Task: estimate the r2SCAN+D3(BJ) result for AgI$_4$ [C2/m].
Answer: cell volume per atom 41.5 Å3/atom

Q: What does r²SCAN give for Ta$_2$WCo$_5$ [Pmmm] (under 4 GPa)?
A: The cell volume per atom is 12.4 Å3/atom.

Task: estimate the vdW-DF-cx result for SrRhIrGe$_2$ [I$\bar{4}$m2] (+1% biaxial strain parallel to (110)).
Answer: cell volume per atom 19.2 Å3/atom

Q: What does GGA-PBEsol give for Ti$_8$Fe$_3$Ag [P4/mmm]?
A: The cell volume per atom is 14.4 Å3/atom.

Task: estimate the GGA-PBEsol result for Th$_2$CrSnN$_2$As$_2$ [P$\bar{4}$m2].
Answer: cell volume per atom 19.1 Å3/atom

Task: estimate the Stillinger-Weber (force field) result for Hg3ZnS2Se2 [Cmm2] (-2% uniaxial strain along [100]).
Answer: cell volume per atom 25.1 Å3/atom

Task: estimate the rev-vdW-DF2 result for ordered MoS$_{0.5}$Se$_{1.5}$ [Pmn2$_1$].
Answer: cell volume per atom 20.3 Å3/atom

Q: What does SevenNet-l3i5 (machine-learned potential) give for Cs2LiRhF6 [P-3m1]?
A: The cell volume per atom is 18.4 Å3/atom.

Q: What does rVV10 give for β-KrF$_2$ (under 4 GPa)?
A: The cell volume per atom is 17.2 Å3/atom.

Task: estimate the r2SCAN+rVV10 result for C$_2$H$_5$N$_7$O$_4$ [P2$_1$/c] (under 0.5 GPa).
Answer: cell volume per atom 8.8 Å3/atom
As measured, C2H5N7O4 (P21/c) at ambient pressure has a volume of 9.37 Å³/atom (153 K, diffraction).

Task: estimate the GGA-PBEsol result for Ce$_3$Ni$_2$B$_2$N$_3$ [I4/mmm] (+1% biaxial strain parallel to (001)).
Answer: cell volume per atom 12.7 Å3/atom
In experiments on unstrained Ce3Ni2B2N3 (I4/mmm), the volume is 13.01 Å³/atom (diffraction).

Q: What does GGA-PBEsol give for UCaO$_4$ [R$\bar{3}$m]?
A: The cell volume per atom is 12.5 Å3/atom.